Simulation summary

Formula, Space group, System, experimental value, Theory, Remark, CBM effective mass [m_e]
WZ AlAs, -, -, "AlAs (zincblende, F-43m): electron mass = 0.35 m_e (300 K)", DFT-r2SCAN, doubtful, 0.31
Ga4PAs3, Amm2, -, "GaP0.25As0.75 (alloy, F-43m): electron mass = 0.15 m_e (5.7e+18 carriers per cm³, 300 K, n-type, reflectivity and Faraday rotation)", DFT-PBEsol, -, 0.05
indium gallium aluminum oxide (In2GaAlO6), Cm, (001)-plane biaxial strain: +3%, -, DFT (LDA), -, 0.22
BiOI, Pnma, -, -, r2SCAN+rVV10, -, 0.47
scandium indium nitride (Sc3InN4), R-3m, -, -, DFT-PBE, -, 0.44
HgZn5Se6, Pm, +1% biaxial strain in the (001) plane, -, DFT-r2SCAN, -, 0.10
Cd3Mg3S5Se, P3m1, -, -, DFT-PBE, -, 0.20
WMoSSe3, Cm, -, -, r2SCAN+rVV10, doubtful, 0.56
gallium aluminum nitride (GaAl3N4), P-43m, -, -, DFT-PBEsol, -, 0.44
sodium copper fluoride (Na2CuF4), P2_1/c, -, -, PBE+U, doubtful, 4.56
Li2NbOF5, P3_1, -, -, DFT-PBE, -, 8.89
sodium silver oxide (NaAgO), I4/mmm, -, -, DFT-r2SCAN, -, 0.58
gallium aluminum arsenide (GaAl6As7), R3m, -, -, DFT-PBE, -, 0.10
aluminum gallium nitride (AlGa3N4), P-43m, -, -, WC, -, 0.20
RbSO2F, P2_1/m, -, -, mBJ, doubtful, 1.91
sodium vanadium nitride (Na3V6N11), P4bm, under 5 GPa pressure, -, DFT-PBEsol, -, 1.29
HfSnSi2O8, Immm, -, -, DFT-PBE, -, 0.35
tetragonal ZrO2, -, uniaxial [001] strain of +1%, -, LAK, -, 0.88
PbTi2GeO6, P4mm, -, -, DFT-PBEsol, doubtful, 1.05
tetragonal SrTiO3, I4/mcm, (001)-plane biaxial strain: -3.6%, "unstrained SrTiO3 (I4/mcm): electron mass = 1.5 m_e (single crystal, quantum oscillations)", DFT-PBE, doubtful, 0.72
CdSnSi2O7, C2, (001)-plane biaxial strain: +1.5%, -, DFT-PBE, -, 0.35
InSc2AlN4, P-4m2, -, -, DFT-PBEsol, -, 0.31
magnesium lead oxide (MgPbO2), P4mm, at the lattice parameters of MgSnO2, -, DFT (LDA), -, 0.35
scandium hafnium tantalum oxide (ScHf2TaO8), I-4, -, -, rSCAN, -, 1.76
β-quartz GeO2, P6222, at 12 GPa, -, optB88-vdW, -, 0.41
Ga5P3As2, R3m, -, -, PW91, -, 0.07
B3N2P, Imm2, uniaxial [100] strain of +0.8%, -, DFT-PBE, -, 0.33
SnGeO4, Pmn2_1, under +1.12% shear between [001] and [100], -, DFT-PBE, doubtful: the differences between the cells may be largely numerical noise or rounding, 0.17
TiSiO4, P-42_1m, -, -, DFT-r2SCAN, -, 2.27
B6AlSb7, Cm, -, -, DFT-PBE, doubtful: the gap is so narrow that the bands may be inverted, 0.35
Zn4TeSe3, P-43m, -, -, DFT-PBEsol, -, 0.09
barium titanium zirconium oxide (Ba2TiZrO6), P4/mmm, uniaxial [100] strain of -2%, -, LAK, -, 0.67